DFT results

formula; symmetry; system; measured; method; remark; result
WSTe; Pm; +1% biaxial strain in the (001) plane; -; rev-vdW-DF2; -; "energy relative to the unstrained structure 2.607 meV atom⁻¹; mean in-plane stress (negative in compression) 1.958 GPa"
face-centered cubic elemental silver; -; -; shear modulus 30.3 GPa (293 K, isotropic aggregate), Young's modulus 78 GPa (approximate), C11 123 GPa, C12 93.4 GPa (single crystal, 293 K); PBEsol; -; "electronic density of states near the Fermi level (within about 0.2 eV) 0.263 states/eV per atom; ⟨v_F⟩ 14.18 10⁵ m/s; Voigt–Reuss–Hill shear modulus 34.85 GPa; aggregate Young's modulus Y (VRH) 95.26 GPa; single-crystal elastic constant C11 143.6 GPa; single-crystal elastic constant C12 106.5 GPa"
B2 AuZn; No. 221; -; -; r²SCAN+rVV10; without LO-TO splitting; highest phonon wavenumber at q = 0 (without LO–TO splitting) 146 cm⁻¹
monoclinic ScInSi2O7; No. 5; -; -; PBEsol; -; "lattice parameter along the a axis 6.571 angstrom; cell length b 8.582 angstrom; unit-cell edge length c 4.717 angstrom; theoretical density 4.197 g/cm³; average nearest-neighbor distance ⟨d_NN⟩ 1.720 angstrom; conventional unit cell angle β 102.7 degrees"
AgAl; P-6m2; +2% biaxial strain in the (0001) plane; unstrained AgAl (R-3m): volume 17.18 Å³/atom (diffraction); PBEsol; -; cell volume per atom 17 Å³/atom
YSc2In3N6; P3m1; -; -; HSE06; -; calculated energy gap 2.4 eV
SnSi5Ge6; Pm; -1.6% uniaxial strain along [100]; -; PET-OMAD-S (machine-learned potential); -; cell volume per atom 22 Å³/atom
Ru2GeSi; P21; -2.25% uniaxial strain along [010]; unstrained RuSi0.5Ge0.5 (alloy, P213): band gap 0.2 eV (electrical transport); HSE06@PBE; doubtful: the gap is so narrow that the bands may be crossed or inverted; calculated energy gap 0.1 eV
hexagonal TaMoTe4; No. 187; biaxially strained by -1.2% in the (0001) plane; -; rev-vdW-DF2; -; cell volume per atom 26 Å³/atom
Sn2GeTe3; P-3m1; +1.6% uniaxial strain along [1-100]; -; optB88-vdW; doubtful: the gap is so narrow that the bands may be crossed or inverted; calculated smallest valence-to-conduction band gap at the same k-point 0.199 eV
HfSn2GeO8; Cmm2; -; -; PBEsol; -; directional harmonic mean hole mass ⟨1/m_h*⟩⁻¹ 1.610 mₑ
sinoite (disilicon dinitride oxide); -; +0.5% strain applied along the [001] axis; -; PBE; without LO-TO splitting; highest phonon wavenumber at q = 0 (without LO–TO splitting) 1042 cm⁻¹
orthorhombic Mn2Fe3; No. 69; biaxially strained by -1.2% in the (001) plane; -; MEAM (force field); -; "energy relative to the unstrained structure 3.544 meV atom⁻¹; mean in-plane stress (negative in compression) -4.069 GPa"
L12 CuNi3; -; at 8 GPa; -; LDA (VWN); doubtful; net magnetic moment μ 0.3 μ_B/atom
rhombohedral InGa3AlP5; No. 160; biaxially strained by +2.25% in the (0001) plane; -; r2SCAN; -; "lowest zone-center optical phonon frequency (negative if imaginary) 50.62 cm⁻¹; mean clamped-ion dielectric constant 9.216; zero-frequency electronic refractive index (directional average) 3.036"
trigonal lutetium trifluoride; No. 164; biaxially strained by +2.4% in the (0001) plane; unstrained LuF3 (Pnma): static permittivity 9.629 (along b, 295 K, polarized infrared reflectance); PBE; doubtful; ε_s 17
Li14Fe2O9; P1; -; -; PBE+U; -; net magnetic moment μ 0.3 μ_B/atom
orthorhombic Tb6Co2In; No. 71; -; -; PBE; -; formation energy -0.3 eV per atom
monoclinic BaCoInF7; No. 15; -; -; PBE+U; -; highest spin magnetic moment among all atomic sites 2.780 Bohr magnetons
trigonal zirconium orthogermanate; No. 150; at 0.5 GPa; ZrGeO4 (I41/a) at ambient pressure: volume 10.41 Å³/atom (diffraction); r2SCAN; -; cell volume per atom 21 Å³/atom
orthorhombic NiCu; No. 65; -; -; PBE; -; ⟨v_F⟩ 3.219 10⁵ m/s
Sn3PtS8; R-3m; -; -; PET-MAD-S 1.6 (machine-learned potential); -; lowest zone-center optical phonon frequency (negative if imaginary) 71.76 cm⁻¹
antifluorite lithium sulphide; No. 225; -; volume 15.62 Å³/atom (diffraction); RPBE; -; cell volume per atom 16 Å³/atom
WNbS2Te2; -; sheet; -; PW91; -; electronic density of states near the Fermi level (within about 0.2 eV) 0.637 states/eV per atom
rhombohedral ordered MnS0.5Te0.5; No. 160; [0001]–[11-20] shear strain: +2.25%; -; PBE; -; "average nearest-neighbor distance ⟨d_NN⟩ 2.495 angstrom; distance from sulfur to the closest atom in its first coordination shell 2.400 angstrom; maximum distance from S to its first-shell neighbors 2.490 angstrom"
monoclinic Ge2CO6; No. 5; [010]–[100] shear strain: +3%; -; HSE06@PBE; -; calculated smallest valence-to-conduction band gap at the same k-point 5.797 eV
tetragonal lead titanium oxide; No. 99; -0.8% strain applied along the [110] axis; -; PET-OMat-S (machine-learned potential); doubtful: it relaxed to a cell whose proportions differ from the given one's by over 8%; "energy relative to the unstrained structure 0.490 meV atom⁻¹; σ (uniaxial, tension positive) -1.366 GPa"
tetragonal ordered Ta0.5Nb0.5C; No. 123; -; -; RPBE; -; "electronic density of states near the Fermi level (within about 0.2 eV) 0.343 states/eV per atom; ⟨v_F⟩ 8.379 10⁵ m/s"
monoclinic CoNbO4; No. 12; -; -; r2SCAN; -; highest spin magnetic moment among all atomic sites 0.000 Bohr magnetons
orthorhombic ordered PtGe0.5Si0.5; No. 26; biaxially strained by -2% in the (001) plane; -; revTPSS; -; electronic density of states near the Fermi level (within about 0.2 eV) 0.238 states/eV per atom
Mg2CdZnO4; Pm; -; -; PBEsol+D3; -; electron band mass 0.24 mₑ
Mg2ZrTiO6; P4/mmm; -; -; HSE06; -; calculated smallest valence-to-conduction band gap at the same k-point 2.489 eV